Calculated properties

When HfZrMo2Si2 (Pmc21) is calculated with PET-OMat-S (machine-learned potential), the lowest optical phonon frequency at Γ (imaginary shown as negative) is 107.0 cm-1.

We ran MACE-MPA-0 (machine-learned potential) on IrCoSi2 (Pmn21) (remark: doubtful: it relaxed to a cell whose proportions differ from the given one's by over 8%) and found that its Voigt–Reuss–Hill shear modulus is 89.98 GPa, its Hill-averaged Young's modulus is 232.8 GPa, its isotropic Poisson ratio (VRH) is 0.293, its longitudinal acoustic velocity (polycrystalline average) is 5.651 km/s, its transverse elastic wave velocity in the polycrystal is 3.055 km/s and its θ_D from the mean sound velocity is 429.2 K.

When hafnia (P42/nmc) (+1.5% biaxial strain parallel to (001)) is calculated with SevenNet-0+D3(BJ) (machine-learned potential), the mean atomic volume is 11.3 Å^3/atom. When unstrained HfO2 (P21/c) is measured, the volume is 11.53 Å³/atom (diffraction).

When AuCuSnBi (P3m1) (-1% biaxial strain parallel to (11-20)) is calculated with SevenNet-l3i5 (machine-learned potential) (remark: without LO-TO splitting), the highest-frequency Γ mode without LO–TO splitting is 159 cm-1.

We ran DFT (PBEsol) on PtAg3 (Pm-3m) (remark: doubtful) and found that its K_0 is 153 GPa.

When YScInN3 (I4mm) (-2% biaxial strain parallel to (100)) is calculated with HSE03, the computed smallest valence-to-conduction band gap at the same k-point is 1.415 eV.

When zinc-blende SiSn ([111] axis strained uniaxially by +2%) is calculated with PET-OMat-S (machine-learned potential) (remark: without LO-TO splitting), the highest-frequency Γ mode without LO–TO splitting is 333 cm-1.

We ran SevenNet-0 (machine-learned potential) on Ag (Fm-3m) and found that its Voigt–Reuss–Hill shear modulus is 15.75 GPa, its Hill-averaged Young's modulus is 44.68 GPa, its elastic tensor component C11 is 104.2 GPa, its elastic tensor component C12 is 84.43 GPa and its elastic tensor component C44 is 21.50 GPa. Measurements on it find a shear modulus of 30.3 GPa (293 K, isotropic aggregate), a Young's modulus of 82.7 GPa (fcc), a C11 of 120 GPa (fcc, single crystal, 298 K), a C12 of 89.7 GPa (fcc, single crystal, 298 K) and a C44 of 46 GPa (fcc, single crystal).